DFT results

Zr2NH2 [P-3m1]
functional: r²SCAN
V/N: 10 Å³ per atom

KNaHF [R3m, #160]
functional: r²SCAN
V/N: 16 Å³ per atom

YMgNi2 [Fm-3m, #225]
functional: r²SCAN
V/N: 17 Å³ per atom

TlCuSe4 [P212121, #19]
functional: r2SCAN+rVV10
V/N: 26 Å³ per atom

Ag3CuZnBeSi2Se7S [P1]
functional: r²SCAN
V/N: 22 Å³ per atom

TiV2C3 [P21/m, #11]
functional: r²SCAN
V/N: 9 Å³ per atom

CoZn [Pmma, #51]
functional: r²SCAN
V/N: 12 Å³ per atom

Sr4Bi2Te [I-42d]
functional: r2SCAN+rVV10
V/N: 36 Å³ per atom

TaWB [Ima2, #46]
functional: GGA-PBEsol
V/N: 13 Å³ per atom

LiTiWO4 [P4122, #91]
functional: r2SCAN+U
V/N: 11 Å³ per atom

CoVO4 [P2/c]
functional: r2SCAN+U
V/N: 9 Å³ per atom

NaMn2FeO6 [C2/m, #12]
functional: r2SCAN+U
V/N: 12 Å³ per atom

B3N3H2 [Pmmn, #59]
functional: r2SCAN+rVV10
V/N: 9 Å³ per atom

BiFeO3 [Cc, #9]
functional: r2SCAN+U
V/N: 14 Å³ per atom
observed: BiFeO3 (R3c): volume 12.46 Å³/atom (298 K, diffraction)

Ni2TiO4 [Fd-3m]
functional: r2SCAN+U+rVV10
V/N: 10 Å³ per atom

Ca3Sc4O8 [R-3m, #166]
functional: HSE
V/N: 13 Å³ per atom

ScZr2 [R-3m]
functional: r²SCAN
V/N: 24 Å³ per atom

SrBi2O4 [C2/m, #12]
functional: r2SCANh
V/N: 19 Å³ per atom

Y2AsSe [P4/mmm]
functional: r2SCAN+rVV10
V/N: 24 Å³ per atom

Li2Ga3AlAs2Te4 [Cm, #8]
functional: r²SCAN
V/N: 27 Å³ per atom

ZrNbS4 [P-3m1, #164]
functional: r2SCAN+rVV10
V/N: 21 Å³ per atom

RbHfF5 [P-1, #2]
functional: PBE0
V/N: 15 Å³ per atom
observed: RbHfF5 (P21/c): volume 14.90 Å³/atom (diffraction)

Y2MgAu6 [I4/mmm]
functional: r²SCAN
V/N: 20 Å³ per atom

Ni3GeO5 [P-31m, #162]
functional: r2SCAN+U
V/N: 13 Å³ per atom

Ga4GeO4 [I-4, #82]
functional: r²SCAN
V/N: 16 Å³ per atom

In2Te [P-3m1, #164]
functional: r2SCAN+rVV10
V/N: 30 Å³ per atom

Cd2Si2AsP3 [C2]
functional: r²SCAN
V/N: 22 Å³ per atom

AlP [P42/mnm, #136]
functional: r2SCAN+rVV10
V/N: 21 Å³ per atom

CuNi4O5 [P-1, #2]
functional: r2SCAN+U
V/N: 9 Å³ per atom

Tl3AsS4 [I-43m, #217]
functional: r2SCAN+rVV10
V/N: 27 Å³ per atom
observed: Tl3AsS4 (Pnma): volume 27.39 Å³/atom (diffraction)

AsCl2F [Pnma, #62]
functional: HSE06+D3
V/N: 25 Å³ per atom

Y4CuSb4 [Pnma, #62], non-spin-polarized
functional: r²SCAN
V/N: 27 Å³ per atom